First-principles data

[HSE06+D3] ZrSnPtSe6 (space group P3m1), +2% biaxial strain in the (0001) plane: computed smallest direct gap = 1.310 eV, energy relative to the unstrained cell = 9.377 meV/atom, mean in-plane stress, positive in tension = 2.877 GPa
[PBEsol] Pd12AuGe3 (space group P4/mmm, #123), in the unit cell of Pd12AuSn3: computed band gap = 0.00 eV
[vdW-DF3-opt1] Zr6In2N (space group P4/mmm, #123): density of states within about 0.2 eV of the Fermi level = 1.032 states/eV per atom
[SG4] Ta5W2 (space group C2/m, #12), biaxially strained by -1% in the (001) plane: density of states within about 0.2 eV of the Fermi level = 0.911 states/eV per atom
[r²SCAN] Fe5Ga2Si (space group I4/mmm): density of states within about 0.2 eV of the Fermi level = 0.971 states/eV per atom, spin polarisation near the Fermi level = -49.10 %, largest spin moment on one atom = 2.559 μB
[PBEsol] VWO4 (space group Pmc21, #26): density of states within about 0.4 eV of the Fermi level = 0.468 states/eV per atom, spin polarisation near the Fermi level = 47.07 %, largest spin moment on one atom = 1.281 μB
[DD-PBE0] NaCdBr3 (space group R-3, #148): computed band gap = 5.08 eV
[LDA] tetragonal trinickel phosphide, -2.4% [001] uniaxial strain: computed band gap = 0.00 eV; vs expt.: unstrained Ni3P (I-4): band gap = 0 eV (a metal, no gap)
[WC] Hg2SiGe2 (space group Cm, #8), in the unit cell of Sn2SiGe2: computed band gap = 0.00 eV
[HSE06+D3] ZrSnS2Se2 (space group P-3m1, #164): computed smallest direct gap = 2.011 eV
[WC] CrGeAl2 (space group I4/mmm), at 20 GPa: density of states within about 0.4 eV of the Fermi level = 0.576 states/eV per atom, largest spin moment on one atom = 1.408 μB, magnetocrystalline anisotropy (positive for an easy axis) = 0.010 meV/atom, magnetocrystalline anisotropy per volume (positive for an easy axis) = 0.122 MJ/m³, orbital moment of the most magnetic element = -0.021 μB
[HSE06] Cd2ZnO2Cl2 (space group C2/m): volume = 17.9 Å³ per atom
[PBEsol] rutile magnesium fluoride, biaxially strained by +2% in the (110) plane: lowest optical phonon at the zone centre (negative if imaginary) = 95.46 cm⁻¹, mean electronic relative permittivity = 2.036, long-wavelength refractive index (mean over directions) = 1.427; vs expt.: unstrained MgF2 (P42/mnm): refractive index = 1.38 (approximate); unstrained MgF2 (rutile, P42/mnm): electronic permittivity = 1.9
[PBEsol] ordered Hf0.5Zr0.5TiVRu (space group P-4m2, #115), in the unit cell of HfZrTi2Mn2Ru2: magnetic moment = 0.34 μB per atom
[PET-OMat-S (machine-learned potential)] TiCo4Al3 (space group P4/mmm, #123), biaxially strained by -2.4% in the (110) plane: volume = 11.6 Å³ per atom
[r²SCAN] NdMg2La (space group Fm-3m, #225) (remark: not the ground state): magnetic moment = 1.15 μB per atom
[HSE06] Ga4AlBAs6 (space group P3m1, #156), biaxially strained by -1% in the (11-20) plane: lattice constant a = 3.891 Å, lattice constant c = 19.08 Å, density = 5.046 g/cm³, mean distance to the nearest neighbour = 2.338 Å, shortest distance from Ga to its first shell of neighbours = 2.403 Å, longest distance from Ga to its first shell of neighbours = 2.436 Å
[HSE06+D3(BJ)] Al7PAs6 (space group R3m, #160): computed band gap = 2.09 eV
[HISS] Mg4PdPt2 (space group R-3m, #166): lowest optical phonon at the zone centre (negative if imaginary) = 67.77 cm⁻¹
[PET-OMat-S (machine-learned potential)] Sn5CdTe6 (space group C2/m), +3% uniaxial strain along [010]: volume = 32.5 Å³ per atom
[rMS-RPBEl] ZrWCoSi2 (space group I-4m2), +3% biaxial strain in the (001) plane, other dimensions held: density of states within about 0.2 eV of the Fermi level = 0.745 states/eV per atom, spin polarisation near the Fermi level = -18.15 %, largest spin moment on one atom = 1.336 μB
[SOGGA] NbCo2Al (space group Fm-3m), on the lattice of NbIr2Al: magnetic moment = 0.50 μB per atom; vs expt.: unstrained NbCo2Al (Fm-3m): saturation moment per atom = 0.3375 μB
[r²SCAN] TiMoN (space group I41md, #109), -1% [110] uniaxial strain: density of states within about 0.2 eV of the Fermi level = 0.697 states/eV per atom, energy relative to the unstrained cell = 1.104 meV/atom, uniaxial stress, positive in tension = -2.920 GPa
[DD-RSH-CAM] gallium vanadate (GaVO4) (space group Cmcm, #63), -1.5% [100] uniaxial strain: computed smallest direct gap = 6.533 eV